Simulation summary

We ran r2SCAN on Br3 Cl1 F4 Rb2 Sc2 in I4mm, #107 (-4.5% biaxial strain parallel to (001)) and found that its calculated min. direct gap is 3.989 eV. When O6 Pb1 V2 in C2/m, #12 is calculated with PBEsol, the calculated min. direct gap is 2.006 eV. As measured, O6 Pb1 V2 (Pnma) has a band gap of 2.6 eV. When Ag2 Ge1 S3 in Cc, #9 (+0.5% biaxial strain parallel to (010)) is calculated with LDA, the calculated min. direct gap is 0.366 eV. Experiment gives unstrained Ag2 Ge1 S3 (Cmc21) a smallest direct gap of 2.13 eV (powder, UV-vis diffuse reflectance). We ran r2SCAN+D3(BJ)-ATM on Li1 O4 P1 Zn1 in I-4, #82 (+1% [100] uniaxial strain, lateral dimensions fixed) and found that its calculated min. direct gap is 5.787 eV. We ran ωB97X on Fr1 Se2 Y1 in R-3m, #166 (ε_[11-20] = +0.8%, uniaxial) and found that its calculated min. direct gap is 7.117 eV. When C1 O2 in R-3c, #167 (at a pressure of 2 GPa) is calculated with HISS, the calculated min. direct gap is 9.836 eV. We ran mBEEF on Be6 O1 S5 in P31m, #157 and found that its calculated min. direct gap is 4.520 eV. We ran DD-RSH-CAM on ordered Cs0.5KRb0.5AuP in Pm, #6 (+2% biaxial strain parallel to (001)) and found that its calculated min. direct gap is 1.954 eV. When Br1 Cl1 H2 O2 Pb2 in P3m1, #156 is calculated with SCAN0, the calculated min. direct gap is 5.140 eV. When Sc2BaSnO6 in R3 (on the lattice of Sc2PbSnO6) is calculated with HISS+SOC, the calculated min. direct gap is 5.604 eV. We ran HSE06 on In1 La1 Se2 in R-3m, #166 (lattice parameters set to YInSe2 values) and found that its calculated min. direct gap is 1.171 eV. When Ca1 O6 Sc2 Zr1 in R3, #146 is calculated with HSE06, the calculated min. direct gap is 6.156 eV. We ran PBEsol on CsRbLiAlH6 in P3m1 and found that its calculated min. direct gap is 2.597 eV. We ran r2SCAN+D4 on CdPO2Cl in P21/m and found that its calculated min. direct gap is 2.609 eV. When As1 Br4 Fr2 I1 in I4mm, #107 is calculated with HSE06, the calculated min. direct gap is 3.450 eV, the reciprocal of the direction-averaged inverse hole effective mass is 2.487 mₑ, the VRH shear modulus G is 4.48 GPa, the Young's modulus (Voigt–Reuss–Hill average) is 11.34 GPa, the elastic constant C11 is 13.58 GPa and the elastic constant C12 is 4.55 GPa. When As2 Na2 Th1 in P-3m1, #164 (-1.2% biaxial strain parallel to (11-20)) is calculated with HSE06, the calculated min. direct gap is 2.106 eV, the E(ε) − E(0) is 2.222 meV per atom and the direction-averaged in-plane stress σ_ip (positive for tension) is -1.147 GPa.